DFT results

L12 Pt₃Pb was studied in GGA-PBEsol, where its V/N equals 16.7 Å³ per atom. Experiment gives it a volume of 16.71 Å³/atom (diffraction).
Within GGA-PBEsol, zinc-blende ZnO (+2% biaxial (001) strain at constant perpendicular cell length) is found to have a mean nearest-neighbour (NN) spacing of 1.997 Å, a minimum first-shell coordination distance d_min of O of 1.997 Å and a distance from O to its farthest first-shell neighbor of 1.997 Å.
c-BN (-2% isotropic strain within the (001) plane) was studied in SevenNet-l3i5 (machine-learned potential), where its elastic strain energy equals 11.00 meV atom⁻¹ and its average in-plane stress (σ_xx + σ_yy)/2 (tensile > 0) equals -15.22 GPa.
Within GGA-PBEsol, zinc-blende GaAs in F-43m (at 1 GPa) is found to have an a of 5.664 Å, a calculated density of 5.287 g/cm3, a mean nearest-neighbour (NN) spacing of 2.453 Å, a minimum first-shell coordination distance d_min of Ga of 2.453 Å, a distance from Ga to its farthest first-shell neighbor of 2.453 Å and a change in cell volume of -1.337 %. In the lab, GaAs (F-43m) at ambient pressure shows a density of 5.31 g/cm³ (crystalline). In the lab, GaAs (cubic zinc blende, F-43m) at ambient pressure shows a = 5.653 Å (XRD peak at bulk reference position).
CaNi₂Si₂ in I4/mmm was studied in GGA-PBE, where its mean density of states in a window of roughly ±0.2 eV centred on E_F equals 0.598 states/eV per atom.
Al₃PAs₂ in I4̄m2 was studied in DFT-LDA (remark: without LO-TO splitting), where its highest optical phonon frequency at Γ equals 430 1/cm.
face-centered cubic Ag (+0.75% isotropic strain within the (001) plane) was studied in GGA-PBE, where its computed band gap equals 0.00 eV. Experiment gives unstrained Ag (Fm-3m) a band gap of 0 eV (a metal, no gap).
tetragonal PdO was studied in GGA-PBEsol, where its second-order elastic constant C44 equals 26.69 GPa, its VRH Poisson's ratio equals 0.410, its v_L (polycrystal) equals 5.271 km s⁻¹, its isotropic aggregate V_S equals 2.059 km s⁻¹ and its θ_D from the mean sound velocity equals 300.0 K.
Within HSE06@PBE, periclase (MgO) (-1% isotropic strain within the (111) plane) is found to have a computed band gap of 6.66 eV. When unstrained MgO (NaCl type, Fm-3m) is measured, the band gap is 8.0 eV.
Within GGA-PBEsol, PbZnS₂ in P4̄m2 is found to have a lowest zone-centre optic mode frequency (negative when imaginary) of 54.62 1/cm, an average high-frequency dielectric constant of 7.928 and a long-wavelength index of refraction (isotropic average) of 2.816.
Within GGA-PBEsol, Ta₃AlC in Pm3̄m is found to have a formation energy from the elements of -0.14 eV per atom.
IrAg in P6̄m2 (with the lattice vectors of IrCu) was studied in BLYP, where its ρ_0λ within the basal plane equals 5.903 10⁻¹⁶ Ω m² and its ρ × λ parallel to the c axis equals 5.685 10⁻¹⁶ Ω m².
Within DFT-LDA, rock-salt RbBr is found to have a computed E_g^dir of 3.962 eV. When it is measured, the band gap is 7.2 eV.
Within revPBE, Mo in Im-3m (+2% uniaxial strain along [111]) is found to have a computed band gap of 0.00 eV. Measurements on unstrained Mo (Im-3m) find a band gap of 0 eV (a metal, no gap).
Within PET-OMAD-S (machine-learned potential), B2 LiMg in Pm3̄m is found to have a K_0 of 25 GPa.
B₂PSb in R3m (+3% isotropic strain within the (0001) plane) was studied in GGA-PBEsol, where its lowest zone-centre optic mode frequency (negative when imaginary) equals 146.7 1/cm.
HfRuNiSi₂ in I4̄m2 was studied in r²SCAN, where its mean density of states in a window of roughly ±0.2 eV centred on E_F equals 0.413 states/eV per atom, its G_Hill equals 100.2 GPa, its E_Hill equals 258.0 GPa, its second-order elastic constant C11 equals 304.5 GPa, its second-order elastic constant C12 equals 152.0 GPa and its second-order elastic constant C13 equals 139.4 GPa.
Within HSE06@PBE, cristobalite-like BPO₄ (+3% isotropic strain within the (100) plane) is found to have a computed E_g^dir of 9.289 eV.
Within GGA-PBEsol, alpha-Sn in Fd-3m (+4.5% biaxial strain in the (001) plane) is found to have a mean density of states in a window of roughly ±0.2 eV centred on E_F of 0.118 states/eV per atom, a G_Hill of 20.24 GPa, an E_Hill of 50.82 GPa, an elastic strain energy of 22.38 meV atom⁻¹, an average in-plane stress (σ_xx + σ_yy)/2 (tensile > 0) of 2.255 GPa and a VRH Poisson's ratio of 0.255. In experiments on unstrained Sn (tetragonal, I41/amd), the Poisson's ratio is 0.33 (298 K). In experiments on unstrained Sn (β, I41/amd), the shear modulus is 18.4 GPa (293 K) and the Young's modulus is 54 GPa.
Within GGA-PBE, 3C-SiC is found to have a V/N of 10.5 Å³ per atom. As measured, SiC (F-43m) has a volume of 10.35 Å³/atom (diffraction).
SrMg₂Bi₂ in P3̄m1 was studied in PBEsol+D3(BJ), where its V/N equals 30.2 Å³ per atom.
Within rSCAN, rhombohedral GeTe (-0.75% isotropic strain within the (0001) plane) is found to have a V/N of 27.7 Å³ per atom. Measurements on unstrained GeTe (Fm-3m) find a volume of 26.81 Å³/atom (diffraction).
Within PET-OMat-S (machine-learned potential), Li₂CuPb in F4̄3m (with the lattice vectors of Li₂CuSn) is found to have a K_0 of 62 GPa.
LiZnGe in P6₃mc was studied in GGA-PBEsol, where its calculated density equals 5.073 g/cm3, its mean nearest-neighbour (NN) spacing equals 2.575 Å, its a equals 4.240 Å, its unit-cell edge length c equals 6.094 Å and its Zn-site bond length averaged over the 7 nearest neighbours equals 2.638 Å.
zinc-blende AlAs in F4̄3m (-3.6% strain along [110], no Poisson relaxation) was studied in GW (G0W0@PBEsol), where its computed band gap equals 1.68 eV. Experiment gives unstrained AlAs (F-43m) a band gap of 2.16 eV (298 K).
Within GGA-PBEsol, TiTaSi₂ in P4/mmm (with the lattice vectors of TiTaAl₂) is found to have a mean density of states in a window of roughly ±0.2 eV centred on E_F of 0.657 states/eV per atom, an unscreened plasma energy averaged over polarisation directions of 5.920 eV, an ab-plane unscreened plasma frequency of 5.915 eV, an ω_p ∥ c of 5.931 eV, a ⟨ρλ⟩ (orientational average) of 8.802 10⁻¹⁶ Ω m² and a ρ_0λ within the basal plane of 8.735 10⁻¹⁶ Ω m².
Within GGA-PBEsol, ScTiN2 in P4/mmm (1 + 1 superlattice) (remark: doubtful) is found to have a phonon-limited in-plane resistivity ρ_ab at 300 K of 18.65 μΩ cm, a phonon-limited electrical resistivity ρ_c at 300 K of 13.29 μΩ cm and a λ_e-ph of 0.494.
Within GW (G0W0@PBE), cubic CdF₂ (+2.4% isotropic strain within the (001) plane) is found to have a computed E_g^dir of 5.849 eV. In experiments on unstrained CdF2 (Fm-3m), the smallest direct gap is 8.7 eV.
Within GGA-PBEsol, fcc Pt (uniaxial strain ε = -0.8% along [110]) is found to have a resistivity ρ at 300 K of 8.1 μΩ cm. When unstrained Pt (Fm-3m) is measured, the resistivity is 9.8 μΩ cm (293 K, conductivity).
zinc-blende ZnS in F4̄3m was studied in GGA-PBEsol, where its a equals 5.353 Å, its calculated density equals 4.220 g/cm3, its mean nearest-neighbour (NN) spacing equals 2.318 Å and its average distance between Zn and its 4 nearest neighbours equals 2.318 Å. When ZnS (F-43m) is measured, a = 5.409 Å (sphalerite, 298 K) and the density is 4.09 g/cm³ (α, cubic, 293 K).
Within GGA-PBE, LiNbO₃ in P6₃ is found to have a V/N of 10.3 Å³ per atom. In the lab, LiNbO3 (R3c) shows a volume of 10.62 Å³/atom (300 K, diffraction).
HT-LiCoO₂ was studied in r²SCAN, where its computed band gap equals 1.86 eV.